Task: estimate the PBE+D3(BJ) result for trigonal ordered CuGaS0.75Se1.25 [P3m1].
Answer: volume 21.0 Å³/atom

Task: estimate the PBE result for a 2D sheet of AuBr.
Answer: theoretical band gap 2.09 eV

Task: estimate the PBE result for Rh2O3(II)-type In2O3.
Answer: volume 12.9 Å³/atom
Experiment gives In2O3 (R-3c) a volume of 12.61 Å³/atom (diffraction).

Task: estimate the PBEsol result for a sheet of GaSbSeTe2 (remark: doubtful: the gap is so narrow that the bands may be crossed or inverted).
Answer: theoretical band gap 0.13 eV

Task: estimate the MACE-MPA-0 (machine-learned potential) result for orthorhombic O5TiW [Amm2] ((100) biaxial strain, ε = +0.75%).
Answer: volume 13.8 Å³/atom

Task: estimate the MS2 result for trigonal LaN3Y2 [P-3m1].
Answer: hole mass (harmonic mean over directions) 0.448 m_e

Q: What does PBEsol give for Ba2FeO6W double perovskite [Fm-3m]?
A: The density of states within about 0.2 eV of the Fermi level is 0.224 states/eV per atom, the spin polarisation near the Fermi level is -100 % and the largest spin moment on one atom is 3.651 μB.
Experimentally, Ba2FeO6W (I4/m) has an ordered moment of 3.49 μB (for Fe, 10 K, neutron powder diffraction).

Task: estimate the PBEsol result for monoclinic CoFeGe2 [P21].
Answer: net magnetic moment 0.27 μB/atom

Task: estimate the PBE+U result for K2Fe3O4 [C2/c].
Answer: lattice constant a 14.77 Å, lattice constant b 6.511 Å, lattice constant c 5.932 Å and β of the conventional cell 103.1 °

Task: estimate the PBE+D3(BJ) result for monoclinic AgH4O4Sb [P2/m].
Answer: volume 10.8 Å³/atom

Task: estimate the Stillinger-Weber (force field) result for tetragonal CdTe3Zn2 [I-4m2] ([001], [110] shear strain component = +4.5%).
Answer: lowest optical phonon at the zone centre (negative if imaginary) 60.81 cm⁻¹

Task: estimate the LDA result for orthorhombic IrMo4Pt3 [Pmm2] ((001) biaxial strain, ε = -0.75%).
Answer: density of states within about 0.2 eV of the Fermi level 0.584 states/eV per atom and mean in-plane stress, positive in tension -5.180 GPa

Q: What does PBEsol give for Bi2WO6 [Cmce] (+2% uniaxial strain along [001])?
A: The longest distance from O to its first shell of neighbours is 2.366 Å and the mean transverse strain is -0.791 %.

Q: What does PET-OMat-S (machine-learned potential) give for tetragonal AlN4Sc2Y [I-4m2]?
A: The formation energy is -1.54 eV/atom.

Q: What does r2SCAN give for tetragonal AlLaO3 [I4/mcm] (at a pressure of 2 GPa) (remark: doubtful: it includes the strain energy of another functional's geometry)?
A: The enthalpy relative to the Imma structure is 0.090 meV/atom.

Q: What does PBE give for orthorhombic MnCoSi [Pnma]?
A: The net magnetic moment is 1.15 μB/atom.

Task: estimate the PBEsol result for NaInF4 [R-3m].
Answer: formation energy -2.61 eV/atom

Q: What does PBE give for orthorhombic BrCsGeI2 [Pmmm] ((001)-plane biaxial strain: +2%, cell clamped out of plane)?
A: The hole mass (harmonic mean over directions) is 0.436 m_e, the energy relative to the unstrained cell is 4.251 meV/atom and the mean in-plane stress, positive in tension is 0.785 GPa.

Task: estimate the r2SCAN result for tetragonal AgCsO [I4/mmm] (at the lattice parameters of RbAgO).
Answer: hole mass (harmonic mean over directions) 1.811 m_e

Q: What does PBE give for rhombohedral AsBi [R3m]?
A: The density is 8.142 g/cm³, the mean distance to the nearest neighbour is 2.849 Å, the lattice constant a is 4.232 Å, the lattice constant c is 11.20 Å and the mean distance from the As site to its 3 nearest neighbours is 2.849 Å.

Task: estimate the vdW-DF2 result for WMoCo6 [P-6m2].
Answer: net magnetic moment 0.23 μB/atom

Q: What does WC give for phenacite-type Ge3N4 (relaxed from P63) (remark: doubtful: it includes the strain energy of another functional's geometry)?
A: The formation energy is -0.15 eV/atom.
In the lab, Ge3N4 (phase not stated) shows a formation enthalpy of -61.9 kJ/mol, or -0.0917 eV/atom (298 K).

Task: estimate the PBE result for Sn2NCl [R-3m].
Answer: formation energy 0.04 eV/atom

Task: estimate the RPBE result for Pd2GeBi [Cm] (at 7.5 GPa).
Answer: density of states within about 0.2 eV of the Fermi level 0.325 states/eV per atom

Q: What does PBE give for cubic ordered InSb0.75As0.25 [P-43m]?
A: The formation energy is -0.14 eV/atom.

Q: What does PBE+U give for LiNiAlF6 [P321]?
A: The lattice constant a is 8.446 Å and the lattice constant c is 4.563 Å.

Q: What does LDA give for tetragonal ordered BaZr0.5Ti0.5O3 [P4/mmm]?
A: The density is 6.359 g/cm³, the mean distance to the nearest neighbour is 2.152 Å, the lattice constant a is 4.064 Å, the lattice constant c is 8.059 Å and the mean distance from the Ba site to its 4 nearest neighbours is 2.802 Å.

Q: What does WC give for HfZrW4 [F-43m] (+4.5% biaxial strain in the (001) plane)?
A: The density of states within about 0.2 eV of the Fermi level is 0.489 states/eV per atom.

Q: What does LDA give for cubic Ba2O6ReTl [Fm-3m] (remark: doubtful: it includes the strain energy of another functional's geometry)?
A: The formation energy is -2.20 eV/atom.

Q: What does HSE06@PBE give for a 2D sheet of ordered InTe0.5Se0.5 (isotropic in-plane strain of +2%)?
A: The theoretical band gap is 1.47 eV.

Q: What does r2SCAN give for orthorhombic ordered MnGa0.5Al0.5 [Pmmm] (ferromagnetic (010) planes stacked antiferromagnetically)?
A: The density of states within about 0.4 eV of the Fermi level is 0.397 states/eV per atom and the largest spin moment on one atom is 3.148 μB.

Task: estimate the PBEsol result for cubic CuRu2 [Fm-3m].
Answer: volume 14.5 Å³/atom